Calculated properties

formula, space group, case, method, result, measured
tetragonal InPd5Zr4, "P4/mmm, no. 123", uniaxial strain ∥ [110]: +2%, DFT-r2SCAN, length of lattice vector a 3.400 Å; lattice parameter c 16.06 Å; density ρ 9.049 g/cm^3; mean nearest-neighbor separation 2.848 Å; shortest Zr nearest-neighbour distance 2.809 Å; longest Zr–neighbour distance in the first coordination sphere 3.400 Å, -
orthorhombic BaCuGa2, "Cmcm, no. 63", -, DFT-r2SCAN, length of lattice vector a 4.136 Å; b-axis lattice constant 12.34 Å; lattice parameter c 7.161 Å; density ρ 6.187 g/cm^3; mean nearest-neighbor separation 2.707 Å, -
B20 cobalt monogermanide, "P213, no. 198", biaxially strained by -0.75% in the (111) plane, DFT-r2SCAN, length of lattice vector a 4.564 Å; density ρ 9.190 g/cm^3; mean nearest-neighbor separation 2.353 Å; shortest Co nearest-neighbour distance 2.349 Å; longest Co–neighbour distance in the first coordination sphere 2.823 Å; out-of-plane strain normal to (111) 0.563 %, "unstrained CoGe (Ni3Sn4 type, C2/m): density = 8.24 g/cm³ (pycnometric); unstrained CoGe (cubic B20 (FeSi type), P213): a = 4.637 Å (powder, earlier published value)"
Mn3Ge, P63/mmc, at 4 GPa, DFT-PBEsol, length of lattice vector a 5.054 Å; lattice parameter c 4.083 Å; density ρ 8.731 g/cm^3; mean nearest-neighbor separation 2.465 Å; shortest Ge nearest-neighbour distance 2.528 Å; longest Ge–neighbour distance in the first coordination sphere 2.537 Å, "Mn3Ge (hexagonal DO19, P63/mmc) at ambient pressure: a = 5.36, c = 4.32 Å"
Hf3ZrFe4, P4/mmm, -, DFT-r2SCAN, length of lattice vector a 3.127 Å; lattice parameter c 12.51 Å; density ρ 11.54 g/cm^3; mean nearest-neighbor separation 2.703 Å, -
orthorhombic PoSZr, "Pnma, no. 62", -, r2SCAN+D3(BJ), length of lattice vector a 6.628 Å; b-axis lattice constant 3.859 Å; lattice parameter c 13.30 Å; density ρ 6.485 g/cm^3; mean nearest-neighbor separation 2.698 Å; shortest Zr nearest-neighbour distance 2.539 Å, -
rhombohedral manganese(II) oxide, "R-3m, no. 166", -, DFT-PBEsol, length of lattice vector a 3.147 Å; lattice parameter c 7.285 Å; density ρ 5.657 g/cm^3; mean nearest-neighbor separation 2.185 Å; shortest O nearest-neighbour distance 2.185 Å; longest O–neighbour distance in the first coordination sphere 2.185 Å, "a = 4.45 Å (NaCl type, rhombohedrally distorted); MnO (Fm-3m): density = 5.3 g/cm³"
MnRuBr6, C2/m, -, r2SCAN+rVV10, length of lattice vector a 6.434 Å; b-axis lattice constant 11.22 Å; lattice parameter c 6.407 Å; density ρ 4.854 g/cm^3; mean nearest-neighbor separation 2.499 Å; interaxial angle β in the conventional cell 110.0 deg, -
TiMoS2Se2, P3m1, -, r2SCAN+D3(BJ), length of lattice vector a 3.313 Å; lattice parameter c 12.50 Å; density ρ 5.115 g/cm^3; mean nearest-neighbor separation 2.456 Å; shortest S nearest-neighbour distance 2.400 Å; longest S–neighbour distance in the first coordination sphere 2.425 Å, -
orthorhombic AlNiW, "Cmmm, no. 65", -, DFT-r2SCAN, length of lattice vector a 4.053 Å; b-axis lattice constant 9.857 Å; lattice parameter c 4.056 Å; density ρ 11.05 g/cm^3; mean nearest-neighbor separation 2.530 Å, -
monoclinic Bi4SSe7, "Cm, no. 8", uniaxial strain ∥ [010]: -0.8%, r2SCAN+D3(BJ), length of lattice vector a 16.72 Å; b-axis lattice constant 4.110 Å; lattice parameter c 12.03 Å; density ρ 7.203 g/cm^3; mean nearest-neighbor separation 2.586 Å; shortest Se nearest-neighbour distance 2.351 Å, -
monoclinic ReS6V2, "Cm, no. 8", uniaxial strain ∥ [010]: +0.75%, r2SCAN+D3(BJ), length of lattice vector a 5.418 Å; b-axis lattice constant 9.473 Å; lattice parameter c 6.203 Å; density ρ 5.242 g/cm^3; mean nearest-neighbor separation 2.336 Å; shortest V nearest-neighbour distance 2.332 Å, -
orthorhombic AsGa2In2P3, "Cmm2, no. 35", Cmm2 ordered phase, DFT-HSE06, length of lattice vector a 8.078 Å; b-axis lattice constant 8.104 Å; lattice parameter c 5.770 Å; density ρ 4.721 g/cm^3; mean nearest-neighbor separation 2.445 Å, -
monoclinic Cu2Se4Tl2Zr, "C2/m, no. 12", biaxially strained by +1% in the (001) plane, DFT-HSE06, length of lattice vector a 14.58 Å; b-axis lattice constant 3.979 Å; lattice parameter c 7.906 Å; density ρ 7.231 g/cm^3; mean nearest-neighbor separation 2.656 Å; shortest Se nearest-neighbour distance 2.448 Å, -
monoclinic O5VW, "C2/c, no. 15", -, DFT-PBEsol, length of lattice vector a 7.506 Å; b-axis lattice constant 8.187 Å; lattice parameter c 7.404 Å; density ρ 5.157 g/cm^3; mean nearest-neighbor separation 1.774 Å; interaxial angle β in the conventional cell 117.0 deg, -
monoclinic tin monosulfide, "P21/m, no. 11", -, r2SCAN+rVV10, length of lattice vector a 4.243 Å; b-axis lattice constant 4.017 Å; lattice parameter c 5.981 Å; density ρ 5.170 g/cm^3; mean nearest-neighbor separation 2.623 Å; interaxial angle β in the conventional cell 108.2 deg, "SnS (orthorhombic, Pnma): density = 5.08 g/cm³"